Simulation summary

Calculations on B-tantalum pentoxide (space group C2/c) with DFT-r2SCAN yield a theoretical min. direct gap of 3.849 eV. As measured, Ta2O5 (Amm2) has a band gap of 4.0 eV (powder, diffuse reflectance).